[PBEsol] NbNi₃ (No. 166): atomic volume = 11.9 Å3/atom; vs measured: NbNi3 (Pmmn): volume = 12.32 Å³/atom (diffraction)
[GAM] Ga₃InP₃Sb (No. 6): atomic volume = 24.8 Å3/atom
[PBEsol] Cr₁₂GaSn₂ (No. 87): atomic volume = 12.4 Å3/atom
[HSE06] Cl₃Pb (No. 225): atomic volume = 38.8 Å3/atom
[rVV10] Cu3Al2InSe6 (C2): atomic volume = 22.7 Å3/atom
[r²SCAN] N₂OZr₂ (No. 139): atomic volume = 17.8 Å3/atom
[PBEsol] Y8IrZn2 (C2/m): atomic volume = 25.5 Å3/atom
[r2SCAN+D3(BJ)] 3R-CCl₂Lu₂: atomic volume = 20.1 Å3/atom
[GAM] As₄GeHgMgPb (No. 5): atomic volume = 29.7 Å3/atom
[HSE06] Cd₃MgS₃Se (No. 8): atomic volume = 25.6 Å3/atom
[EAM (force field)] Mo₅Ta₂Ti₂ (No. 42): atomic volume = 16.4 Å3/atom
[PBEsol] CsRbAuP (Ama2): atomic volume = 31.9 Å3/atom